Computed values

According to r²SCAN, T′-Nd2CuO4 [I4/mmm] (remark: 4f moments left out) has a largest atomic magnetic moment of 0.48 Bohr magnetons, a magnetisation μ0M of 0.00 T and an energy advantage of parallel spin alignment over the best alternative arrangement of -44 meV per magnetic atom. As measured, it has an ordered moment of 1.3 μB (for Nd, roughly, at 0.4 K, by neutron scattering, on a single crystal).

According to LDA, V3RuSi8(1 0 0) surface [P4/mmm, No. 123] has an E_surf of 2.15 J m-2.

According to r²SCAN, MgSe2 [Pnnm] has an ion-clamped dielectric constant (r²SCAN) of 6.32.

At the r²SCAN level, ZrTe3O8 [Ia-3, No. 206] shows a formation energy from the elements of -1.75 eV per atom.

At the r²SCAN level, Ti3O [Cmmm, No. 65] shows a net magnetization of 0.00 Bohr magnetons per atom.

At the r²SCAN level, Ta2Ga3Ge [Amm2] shows an average volume per atom of 16.1 Å^3/atom.

According to r²SCAN, Zn3Al3O8(02-21) surface [R-3m, No. 166] has an E_surf of 1.58 J m-2.

At the HSE06 with spin-orbit coupling where it matters, averaged at 300 K, over all directions level, InAlP2 [Pmn2_1, No. 31] shows an average hole effective mass (HSE06) of 0.45 m₀.

According to PBEsol, Mn5Si3-type Ti5Si3 has a net magnetization of 0.00 Bohr magnetons per atom.

At the G₀W₀@r2SCAN level, Rb2Pb2Ti2O7 [P-3m1, No. 164] shows a calculated direct–fundamental quasiparticle gap difference (G₀W₀, electron–hole interaction neglected) of 0.27 eV.

According to r²SCAN, LiZnAlTeO6 [Pna21] has a net magnetization of 0.00 Bohr magnetons per atom.

According to r²SCAN, Cu6PtO8 [P-1, No. 2] has a largest atomic magnetic moment of 0.60 Bohr magnetons, a magnetisation μ0M of 0.00 T and an energy advantage of parallel spin alignment over the best alternative arrangement of -87 meV per magnetic atom.

According to HSEsol, Cs6Pb5InBr18 [P-1, No. 2] has an average volume per atom of 38.9 Å^3/atom.

According to r²SCAN, Sc2GeS4 [Pnma, No. 62] has a mass per unit volume of 3.25 g/cm³, a ΔE vs. competing phases of 78 meV atom⁻¹ and an atomization energy per atom of 4.97 eV per atom.

According to r²SCAN, PtSbAs [Pnma, No. 62] has a mass per unit volume of 9.83 g/cm³, a ΔE vs. competing phases of 150 meV atom⁻¹, an atomization energy per atom of 4.11 eV per atom and a density of states at the Fermi level of 0.19 per eV per atom.

At the r2SCAN+rVV10 level, SiTe3 [Pnma] shows a mass per unit volume of 5.12 g/cm³, a ΔE vs. competing phases of 73 meV atom⁻¹, an atomization energy per atom of 3.07 eV per atom and a density of states at the Fermi level of 0.07 per eV per atom.

According to r²SCAN, Ag7(SeO3)4 [P1, No. 1] has a G of 10 GPa and a Young's modulus of elasticity of 29 GPa.

According to HSE06+D3, CsCuTe [P4/nmm] has a calculated Eg of 1.11 eV.

According to RPA, on RPBE's structures, Pt3CuAg2(0001) surface [R-3m, No. 166] has a RPA adsorption energy of OH of 0.73 eV, a ΔE_O* (RPA) of 1.19 eV and a RPA relative adsorption energy Ead(O) − Ead(OH) of 0.46 eV.

According to r²SCAN, NaLiHfZr3N6 [P3_112, No. 151] has an average volume per atom of 12.0 Å^3/atom.

At the HSE06 level, LiZn6Al17Te32 [P-4, No. 81] shows an average volume per atom of 31.2 Å^3/atom.

According to r²SCAN, InGa2AlO6 [P2_1/m, No. 11] has a ΔE vs. competing phases of 39 meV atom⁻¹.

At the r2SCAN+rVV10 level, Ra2Ba2O(O2)3 [Pmma, No. 51] shows a mass per unit volume of 6.79 g/cm³, a ΔE vs. competing phases of 25 meV atom⁻¹ and an atomization energy per atom of 4.72 eV per atom.

According to LDA, Dy2O3 [Ia-3] has a mass per unit volume of 8.69 g/cm³ and a ΔE vs. competing phases of -578 meV atom⁻¹. When it is measured, the density is 8.16 g/cm³.